Computed values

Compound & Space group & System & Functional & Remark & Atomic volume [Å^3/atom] & experiment \\
\hline
CuGa4AlTe8 & P-42m & +1.5% uniaxial strain along [001] & PET-OMat-S (machine-learned potential) & - & 31.5 & - \\
K2LiScBr6 & P4/mcc & - & DFT (PBEsol) & - & 28.9 & - \\
ZrSi4C5 & R3m & - & DFT (r2SCAN) & - & 11.5 & - \\
O3 Sn1 Zn1 & P4/mbm & - & DFT (r2SCAN) & - & 11.8 & - \\
Bi1 F6 K1 Mg1 & P312 & under 3 GPa & SevenNet-0 (machine-learned potential) & - & 16.4 & - \\
Br4 Cl2 K2 Se1 & I4/m & - & DFT (PBEsol) & - & 29.2 & - \\
Cd1 Cu6 In1 & P$\bar{6}$m2 & - & DFT (PBEsol) & - & 13.5 & - \\
Cd2 Pb3 S5 & R$\bar{3}$m & - & MACE-MPA-0 (machine-learned potential) & - & 24.3 & - \\
Ca4BiSe2Cl & I4/mmm & - & DFT-LDA & - & 26.1 & - \\
Be1 S2 Sn1 & R$\bar{3}$m & under 1.5 GPa & DFT (PBEsol) & - & 16.9 & - \\
C2H5NO2 & P1 & at 4 GPa & r2SCAN+D3(BJ) & - & 6.7 & C2H5NO2 (P1) at ambient pressure: volume 7.68 Å³/atom (100 K, diffraction) \\
Ca3SiO & Pnma & - & N12 & doubtful & 19.7 & volume 20.98 Å³/atom (diffraction) \\
Al3 Cu2 & P$\bar{3}$m1 & +2.4% [1$\bar{1}$00] uniaxial strain & DFT (r2SCAN) & - & 14.7 & - \\
Al4 Cu1 Pt5 & P4/mmm & - & hybrid DFT (HSE06) & - & 14.2 & - \\
As1 Au1 F4 & Pmn2$_1$ & - & DFT (PBEsol) & - & 15.4 & - \\
LaC2 & Fm-3m & - & DFT (PBEsol) & - & 17.1 & LaC2 (I4/mmm): volume 16.95 Å³/atom (diffraction) \\
Ni1 Pd9 Sb2 & P4/mmm & - & PET-OMat-S (machine-learned potential) & - & 15.8 & - \\
Pd7 Pt5 & Cm & - & EAM (force field) & - & 14.7 & - \\
Cr3 Hf2 N7 Ti2 & R3m & under 6 GPa & MACE-MPA-0 (machine-learned potential) & - & 9.4 & - \\
Ba1 Ge1 O5 Zr1 & C2/c & - & DFT (PBEsol) & - & 14.9 & - \\
CH$_8$N$_4$O$_4$Te & P$\bar{1}$ & (100)-plane biaxial strain: +1% & rVV10 & - & 9.6 & - \\
Al2 As4 N1 Sb5 & Pm & - & DFT (PBEsol) & - & 25.1 & - \\
Al3 C4 Mo1 & R$\bar{3}$m & - & HSE03 & - & 9.7 & - \\
Al2 Ga1 Pd3 Zr3 & Ama2 & - & DFT (PBEsol) & - & 17.3 & - \\
Co1 Ir1 Si2 V2 & P$\bar{4}$m2 & +2% [110] uniaxial strain & DFT (r2SCAN) & - & 14.4 & - \\
Hf2 N2 Se1 & P6$_3$/mmc & - & BEEF-vdW & - & 15.1 & - \\
B6As5Sb & Cm & - & DFT (r2SCAN) & - & 14.4 & - \\
Pt1 S4 Zr1 & P2/m & -0.5% [001] uniaxial strain & r2SCAN+D3(BJ) & - & 20.6 & - \\
ordered CrCo$_4$In$_{2.5}$Ga$_{0.5}$ & I4/mmm & - & DFT (PBEsol) & - & 13.3 & - \\
Rb2LiNF6 & Fm-3m & - & hybrid DFT (HSE06) & - & 13.2 & - \\
Bi6 Ge1 Se2 Te3 & C2/m & - & hybrid DFT (HSE06) & - & 29.9 & - \\
Ag2 Al4 Ni1 Rh1 & Imm2 & - & DFT (PBEsol) & - & 14.1 & - \\